Calculated properties

[SevenNet-l3i5 (machine-learned potential)] NaLaHf2O6 in I-42m, -1% uniaxial strain along [001]: mean atomic volume = 13 Å^3/atom
[LDA] Sn4S5Se3 in P3m1: mean atomic volume = 23 Å^3/atom
[r²SCAN] Ga8P3As5 in P2, No. 3, uniaxially strained by -0.75% along [100]: mean atomic volume = 22 Å^3/atom
[SevenNet-0 (machine-learned potential)] Co4HfZrSi4 in C2/m, -2% uniaxial strain along [100]: mean atomic volume = 13 Å^3/atom
[r²SCAN] MgZn4O5 in R-3m, No. 166, ε_biax = -1% in the (0001) plane: mean atomic volume = 10 Å^3/atom
[PBEsol] In2GaN3 in P3m1, -4.5% biaxial strain in the (0001) plane: mean atomic volume = 13 Å^3/atom
[MS2] tetragonal BaFe2As2 in I4/mmm, +1% biaxial strain in the (001) plane: mean atomic volume = 19 Å^3/atom [expt.: unstrained BaFe2As2 (I4/mmm): volume = 20.43 Å³/atom (293 K, diffraction)]
[PET-OMat-S (machine-learned potential)] Co3Au3Sn2 in Amm2, No. 38 (remark: doubtful: it relaxed to a cell whose proportions differ from the given one's by over 8%): mean atomic volume = 17 Å^3/atom
[PET-OMAD-S (machine-learned potential)] Pb2SnGe in P-4m2, No. 115, uniaxially strained by -2% along [110]: mean atomic volume = 35 Å^3/atom
[r²SCAN] HfRhGe in P-62m, No. 189, ε_biax = -1% in the (0001) plane: mean atomic volume = 16 Å^3/atom
[r²SCAN] LuGe2 in Cmmm, No. 65, ε_biax = +1% in the (100) plane: mean atomic volume = 20 Å^3/atom
[PBEsol] GdLiAl3 in I4mm: mean atomic volume = 19 Å^3/atom
[MS2] HfLu in P-6m2, No. 187: mean atomic volume = 24 Å^3/atom
[PBEsol] LiO (dilithium peroxide) in P4_2/mmc, No. 131: mean atomic volume = 10 Å^3/atom [expt.: LiO (P63/mmc): volume = 8.47 Å³/atom (diffraction)]
[PET-MAD-S 1.6 (machine-learned potential)] ScNbO4 (scandium orthoniobate) in P-4m2, No. 115: mean atomic volume = 11 Å^3/atom
[PBE] TiWSe5 in Pmn2_1, No. 31, under 2.5 GPa pressure: mean atomic volume = 29 Å^3/atom
[PBE] La (lanthanum metal) in Im-3m, No. 229: mean atomic volume = 38 Å^3/atom [expt.: La (Fm-3m): volume = 37.03 Å³/atom (diffraction)]
[PBE] SnGe5Si2 in R3m, No. 160: mean atomic volume = 24 Å^3/atom
[r²SCAN] SnGeSi2O8 in Immm, -1% uniaxial strain along [100]: mean atomic volume = 9 Å^3/atom
[PBE+U] Rb2TaVO6 in C2/m: mean atomic volume = 16 Å^3/atom
[PBE] rutile-type tungsten(IV) oxide: mean atomic volume = 11 Å^3/atom [expt.: WO2 (P21/c): volume = 11.09 Å³/atom (diffraction)]
[PET-OMat-S (machine-learned potential)] Sc3InN4 in C2/m, No. 12, C2/m ordering, 46% unlike pairs: mean atomic volume = 12 Å^3/atom
[AM05] TiWN in Cm: mean atomic volume = 12 Å^3/atom
[MACE-MPA-0 (machine-learned potential)] CoGe in P63/mmc: mean atomic volume = 17 Å^3/atom